Crystal	Symmetry	System	observed	Method	Remark	Electron affinity χ [eV]
(100)-oriented scandium tantalate surface	Cmmm	13.3 Å thick film	-	PBE	-	5.8
(110)-oriented zinc telluride surface	F-43m	6.6 Å thick film	ZnTe (cubic, F-43m): electron affinity = 3.5 eV	PBE	-	3.6
ordered In0.5Ga0.5S	R3m	ultrathin sheet, 1L	-	HSE06@PBE	doubtful	4.3
GaAs	-	(10-10) film, about 10 Å thick, with N for the outermost As	-	PBEsol	-	4.7
MgGeO3	C2/m	(100) surface, 6.2 Å film	-	PBEsol	-	4.3
(010)-oriented N2ScY surface	C2/m	8.3 Å thick film	-	PBE	-	2.2
(11-20)-oriented wurtzite gallium antimonide surface	-	10.7 Å thick film	GaSb (cubic, F-43m): electron affinity = 4.06 eV (300 K)	LDA	-	4.1
(110)-oriented 3C-gallium phosphide surface	-	9.6 Å thick film	electron affinity = 3.74 eV ((110) face, photoemission ionisation energy less the band gap)	PBEsol	-	4.5
(11-20)-oriented MoNaOS surface	R3m	6.1 Å thick film	-	AM05	-	2.8
2H-gallium(II) sulfide	-	ultrathin sheet, number of layers: 3	-	LDA	-	4.1
(010)-oriented CdNa2Se4Sn surface	C2/m	4.0 Å thick film	-	PBEsol	-	3.5
HfS4Sn	C2/m	ultrathin sheet, number of layers: 2	-	PBEsol	-	6.2
(110)-oriented zinc-blende Sn0.5Ge0.5 surface	-	H-passivated thin film, t = 10.8 Å	-	r²SCAN	-	3.8
AsBrPt	P3m1	ultrathin sheet, number of layers: 4	-	PBEsol	doubtful	4.0
(11-20)-oriented ordered Ge0.5SiSn0.5C surface	P3m1	5.3 Å thick film	-	PBE	-	4.4
SiSn	F-43m	(110) surface, 8.6 Å film, hydrogen-capped	-	PBEsol	-	3.5